Simulation summary

GGA-PBEsol predicts that FeCoB in Fmmm (+3% [010]/[100] shear strain) has a mean distance to the nearest neighbour of 2.094 Å, a shortest distance from Fe to its first shell of neighbours of 2.134 Å and a longest distance from Fe to its first shell of neighbours of 2.672 Å.

TPSS predicts that Ta3NbO10 in P4mm (remark: doubtful: it includes the strain energy of another functional's geometry) has a formation energy of -2.60 eV/atom.

GGA-PBE predicts that Y3GaN4 in C2/m (at 6 GPa) has a lattice constant a of 10.98 Å, a lattice constant b of 3.326 Å, a lattice constant c of 5.849 Å, a density of 6.164 g/cm³, a mean distance to the nearest neighbour of 2.302 Å and a mean distance from the Y site to its 6 nearest neighbours of 2.382 Å.

GGA-PBEsol predicts that Fe in Im-3m has a volume of 11.0 Å³/atom. In the lab, it shows a volume of 11.64 Å³/atom (10 K, diffraction).

PBE+U predicts that Li2SrCrO4 in P3_121 has a volume of 12.4 Å³/atom.

LDA gives Ta4NbC5 in R-3m a volume of 10.8 Å³/atom.

GGA-PBEsol gives AlNbO4 in Pbcn a calculated smallest direct gap of 2.851 eV.

LDA predicts that AgAl in P3m1 (on the lattice of CoAl) has a density of states within about 0.2 eV of the Fermi level of 0.234 states/eV per atom and a mean Fermi velocity of 7.395 10⁵ m/s.

GGA-PBE predicts that Bi3V3N8 in Pm (uniaxial [100] strain of -1.2%) has a lattice constant a of 7.934 Å, a lattice constant b of 3.331 Å, a lattice constant c of 9.244 Å, a density of 6.107 g/cm³, a mean distance to the nearest neighbour of 1.920 Å and a shortest distance from Bi to its first shell of neighbours of 2.205 Å.

GGA-PBEsol gives pyrochlore Y2Zr2O7 (-0.8% biaxial strain parallel to (001)) a mean electron effective mass of 0.70 m_e.

HSE06@PBE gives hexagonal La2O3 a calculated smallest direct gap of 5.844 eV. In the lab, La2O3 (C-form, Ia-3) shows an optical gap of 5.6 eV (film, onset of strong absorption, UV absorption edge).

GGA-PBEsol predicts that InAuS3 in C2/c (+2.4% biaxial strain in (100), no Poisson relaxation) has a hole mass (harmonic mean over directions) of 1.301 m_e.

r²SCAN+D3(BJ) predicts that 2H-Ag (-1.5% biaxial strain parallel to (11-20)) has a density of states within about 0.2 eV of the Fermi level of 0.272 states/eV per atom and a mean Fermi velocity of 13.75 10⁵ m/s.

SevenNet-0 (machine-learned potential) predicts that La2GeSiO7 in Cm has a bulk modulus of 106 GPa.

GGA-PBEsol predicts that LuMn2AlAs in I4mm has a formation energy of -0.43 eV/atom.

GGA-PBE predicts that NdLaCo10 in Pmmm (-1% biaxial strain parallel to (100)) has a lattice constant a of 4.009 Å, a lattice constant b of 4.912 Å, a lattice constant c of 8.593 Å, a density of 8.562 g/cm³, a mean distance to the nearest neighbour of 2.508 Å and a shortest distance from La to its first shell of neighbours of 2.871 Å.

GGA-PBEsol predicts that Pd4SnN4 in P-43m has a density of 7.885 g/cm³, a mean distance to the nearest neighbour of 2.154 Å, a lattice constant a of 5.019 Å and a mean distance from the Pd site to its 4 nearest neighbours of 2.204 Å.

GGA-PBE predicts that Pb2ZrNbO6 in Fm-3m (+1.6% biaxial strain parallel to (001)) has a density of states within about 0.2 eV of the Fermi level of 0.365 states/eV per atom.

PET-OMAD-S (machine-learned potential) predicts that In5Ga3O12 in P1 (+2% biaxial strain in the (001) plane, other dimensions held) has an energy relative to the unstrained cell of 10.51 meV/atom and a mean in-plane stress, positive in tension of 7.161 GPa.

GFN1-xTB (tight binding) gives SnSi7 in P3m1 (+2% biaxial strain parallel to (0001)) an energy relative to the unstrained cell of 8.182 meV/atom and a mean in-plane stress, positive in tension of 2.849 GPa.

GGA-PBE predicts that SnGe2C in P-6m2 has a formation energy of 0.48 eV/atom.

PBE+D3(BJ) predicts that t-Te (+1.5% biaxial strain parallel to (10-10)) (remark: without LO-TO splitting) has a highest zone-center phonon frequency of 125 cm-1. In experiments on unstrained Te (crystalline tellurium (helical chains), P3121), the highest zone-centre phonon is 144 cm⁻¹ (Raman spectroscopy).

AM05 predicts that WN in P6_3/mmc has a volume of 10.0 Å³/atom. As measured, WN (P-6m2) has a volume of 10.23 Å³/atom (diffraction).

PBE+D3(BJ) gives MoWSe4 in P-6m2 a volume of 19.8 Å³/atom.

GGA-PBE gives Sn2Si3Ge5 in Cm (-1.2% biaxial strain parallel to (100)) (remark: doubtful) a density of states within about 0.2 eV of the Fermi level of 0.025 states/eV per atom.

r²SCAN predicts that W2MoV3Si3 in I4mm has a density of states within about 0.2 eV of the Fermi level of 0.518 states/eV per atom.

r²SCAN predicts that CaLiBi in P4/nmm (remark: without LO-TO splitting) has a highest zone-center phonon frequency of 355 cm-1.

LDA predicts that Cd3H4O5 in P-3m1 has a volume of 10.0 Å³/atom.

r²SCAN+rVV10 gives Ru4Pt in I4/mmm a calculated band gap of 0.00 eV.

AM05 gives TiFeSb in F-43m a formation energy of -0.33 eV/atom.

GGA-PBEsol gives GeZnSi2O6 in R3 a density of 3.931 g/cm³, a mean distance to the nearest neighbour of 1.814 Å, a lattice constant a of 4.739 Å, a lattice constant c of 18.91 Å and a mean distance from the Ge site to its 6 nearest neighbours of 2.601 Å.

SevenNet-0 (machine-learned potential) predicts that MgMnSe2 in I4_1/amd has a volume of 20.7 Å³/atom.